Calculated properties

InN was studied in revPBE+D3, where its volume equals 15.7 Å³/atom. In the lab, it shows a volume of 15.39 Å³/atom (diffraction).
Sn$_2$CSi [P3m1, no. 156] (+1.2% uniaxial strain parallel to [0001]) was studied in DFT-PBE, where its volume equals 22.0 Å³/atom.
Within DFT-PBE, HgZn$_3$Se$_4$ [Cm, no. 8] is found to have a volume of 26.0 Å³/atom.
ZnO (+1.5% (0001) biaxial strain) was studied in Tersoff (force field), where its volume equals 12.0 Å³/atom. Experimentally, unstrained ZnO (P63mc) has a volume of 11.80 Å³/atom (diffraction).
Within DFT-PBEsol, La2Ti2O7 [Cmc21] (+3% biaxial strain in the (001) plane) is found to have a volume of 12.8 Å³/atom. When unstrained La2Ti2O7 (P21) is measured, the volume is 12.65 Å³/atom (diffraction).
KBaF₃ [Pm3̄m] was studied in DFT-PBEsol, where its volume equals 19.8 Å³/atom.
Within PET-OMat-S (machine-learned potential), Mo6C5 [C2/m] is found to have a volume of 11.4 Å³/atom.
NbWMo$_2$S$_8$ [P$\bar{6}$m2, no. 187] (at 1 gigapascals) was studied in DFT (LDA), where its volume equals 17.0 Å³/atom.